Calculated properties

- trigonal BaSr2CoSi2O8 (space group P-3m1): r²SCAN (remark: doubtful) hole mass (harmonic mean over directions) 4.156 m_e
- epsilon-titanium monoxide, -1.6% (10-10) biaxial strain: PBEsol volume 9.9 Å³ per atom [measured: unstrained TiO (Fm-3m): volume = 9.89 Å³/atom (diffraction)]
- Hf2SiN (space group Immm): r²SCAN density of states within about 0.2 eV of the Fermi level 0.416 states/eV per atom, mean Fermi velocity 4.741 10⁵ m/s, shear modulus (Hill average) 60.37 GPa, Young's modulus (Hill average) 160.6 GPa, Poisson's ratio (Hill average) 0.330, longitudinal speed of sound in a polycrystal 4.669 km/s
- cubic Ti2WCu (space group Fm-3m): HSE06 density of states within about 0.2 eV of the Fermi level 0.609 states/eV per atom, mean Fermi velocity 4.500 10⁵ m/s, shear modulus (Hill average) 67.22 GPa, Young's modulus (Hill average) 178.5 GPa, elastic constant C11 248.6 GPa, elastic constant C12 134.8 GPa